Simulation summary

| crystal | symmetry | case | method | remark | result | experiment |
|---|---|---|---|---|---|---|
| Cl₂F₂La₂Se | R3̄m, rhombohedral | freestanding sheet, thickness of 2 layers | r2SCAN+rVV10 | - | hole eff. mass (directional harmonic avg.) 0.638 mₑ | - |
| AlInNi₆ | P4/mmm, tetragonal | - | GGA-PBEsol | - | DOS within ~0.4 eV of EF 1.035 states/eV per atom; spin polarization ratio near the Fermi energy -25.09 %; largest atomic spin magnetic moment 0.316 Bohr magnetons | - |
| Ag₂AlBa(101̄0) slab | P6₃/mmc, hexagonal | 11.9 Å thick layer | MACE-MPA-0 (machine-learned potential) | - | surface formation energy 0.7 J/m^2 | - |
| Ag₂CaF₈Ge(010) slab | Cmmm, orthorhombic | 11.4 Å thick layer | r²SCAN | - | conduction band minimum below the vacuum level 4.0 eV | - |
| Hf2CN | R3m | neutral Hf vacancy (next to 3 C and 1 N), 28-atom cell, from the pure elements | r²SCAN | - | formation energy 5.6 eV | - |
| barium metatitanate | C222₁, orthorhombic | As incorporated on the O sublattice (site 5 of 5), site fraction 1/18 | HSE | - | calculated largest gap near EF 0.636 eV; calculated electronic gap between occupied and empty levels 0.000 eV | undoped BaTiO3 (tetragonal, P4mm): band gap 3.2 eV (approximate) |
| Sr2Pt4CuAl3 | P-4m2 | Zn substituting for Al (4-fold site), 1 in 12 | r²SCAN | - | lattice parameter a 4.346 Å; cell parameter along the c axis 10.23 Å; average distance from the dopant site to its 4 nearest neighbors 2.616 Å; relative change in volume per atom -0.051 % | - |
| Sn5Ge8Si | Imm2 | In substituting for Ge (site 6 of 8), 1 in 16 | SG4 | - | DOS within ~0.4 eV of EF 0.138 states/eV per atom | - |
| Fe5Ni6Ge | Immm | (001) surface, 5.2 Å film | HSE | - | calculated VBM–CBM gap 0.0 eV | - |
| Al₄W | Cm, monoclinic | Sb incorporated on the W sublattice (11-fold site), site fraction 1/6 | LDA | - | DOS within ~0.4 eV of EF 0.295 states/eV per atom | - |
| Ag₂AsS₄Zn | I4̄, tetragonal | neutral Ag-on-As antisite, vs. pure elements, 32 atoms/cell | LDA | doubtful: it includes the strain energy of another functional's geometry | formation energy 0.7 eV | - |
| MnTe₄Zn₃ | P4̄2m, tetragonal | Sb incorporated on the Te sublattice, site fraction 1/16 | HSE | - | calculated largest gap near EF 1.602 eV; calculated electronic gap between occupied and empty levels 0.000 eV; largest atomic spin magnetic moment 4.422 Bohr magnetons | - |
| Ba₂Ge₃PdZn₄ | C222, orthorhombic | - | LDA | - | DOS within ~0.4 eV of EF 0.281 states/eV per atom | - |
| GeIr | Pnma, orthorhombic | - | PET-OMAD-S (machine-learned potential) | - | E_f -0.3 eV/atom | formation enthalpy -66.21 kJ/mol (direct synthesis calorimetry) |
| Nb₆PtW | I4/mmm, tetragonal | neutral Pt-on-W antisite, vs. pure elements, 32 atoms/cell | r2SCAN+SOC | - | formation energy -1.3 eV | - |
| Cs2MgBr4 | I4/mmm | (100) surface, 8.0 Å film | LDA | - | conduction band minimum below the vacuum level 2.3 eV | - |